Calculated properties

Calculations on the neutral O(i) defect in triclinic Ca3Ag4Al7 in P-1, no. 2 (28-atom supercell, referenced to the pure elements) with HSE (remark: doubtful: it includes the strain energy of another functional's geometry) yield an energy of formation of -3.59 eV.
When ZrIrGe (Pnma) is measured, the band gap is 0 eV (a metal, no gap). Calculations on orthorhombic ZrIrGe in Pnma, no. 62 with GGA-PBEsol yield a calculated energy band gap of 0.00 eV.
Calculations on the (100) surface of Y2Ag2Sn in P4/mbm (11.4 Å film) with r²SCAN yield a surface energy γ of 1.10 J/m2.
With HSE, we obtain for rhombohedral CaPd2NiGa4 (10-10) in R-3m, no. 166 (3.6-Å-thick slab) an E_vac − E_F of 4.03 eV.
Calculations on the Nb(Hf) defect in tetragonal HfTiGe in P4/nmm, no. 129 (1 out of 8) with r²SCAN yield an electronic DOS in a window of about ±0.4 eV centered on the Fermi energy of 0.705 states/eV per atom.
Calculations on the Sn(In) defect in rhombohedral SrIn2P2 in R-3m, no. 166 (1 out of 14) with HSE (remark: doubtful) yield an energy of substitution of 1.50 eV.
Calculations on a (0001) film of Ta5Mo2 (about 13 Å thick ({111} on the underlying cubic axes)) with HSE yield an electronic DOS in a window of about ±0.2 eV centered on the Fermi energy of 0.933 states/eV per atom.
With HSE, we obtain for the As(Bi) defect in Bi-I (1 out of 32) an energy of substitution of 0.16 eV.
Calculations on the neutral v(Au) defect in orthorhombic Au2Cu3Zn3 in Pmmm, no. 47 (supercell of 32 atoms) with r2SCAN+SOC yield an electronic DOS in a window of about ±0.4 eV centered on the Fermi energy of 0.283 states/eV per atom.
With GGA-PBEsol, we obtain for monoclinic Al2PN (010) in Cm, no. 8 (5.2-Å-thick slab) a calculated lowest direct bandgap of 1.878 eV.
With MS1, we obtain for the Cl(Se) defect (site 3 of 3) in trigonal TaPtSSe3 in P3m1, no. 156 (1 out of 12) an electronic DOS in a window of about ±0.4 eV centered on the Fermi energy of 0.407 states/eV per atom.
With LDA+U, we obtain for the neutral Va(V) defect in orthorhombic VAl4O7 in Cmcm, no. 63 (supercell of 48 atoms) a total magnetic moment per cell of 7 μB and a maximum site-projected spin moment of 2.333 μB.
With GGA-PBEsol, we obtain for monoclinic Cs3K3H4F2 in C2, no. 5 a highest Γ-point phonon frequency of the simulation cell of 743.9 1/cm.
With r²SCAN, we obtain for the (111) surface of Mg6Si2N in Fm-3m (9.8 Å film) a calculated lowest direct bandgap of 0.629 eV.
Calculations on monoclinic Ca3Pd2As4 (001) in C2/m, no. 12 (16.1-Å-thick slab) with r²SCAN yield an electronic DOS in a window of about ±0.2 eV centered on the Fermi energy of 0.440 states/eV per atom.
Calculations on the Bi(Si) defect (next to 5 Ir and 4 Ta) in monoclinic TaIrSi in P21/m, no. 11 (1 out of 12) with LDA (remark: doubtful: it includes the strain energy of another functional's geometry) yield an energy of substitution of 5.02 eV.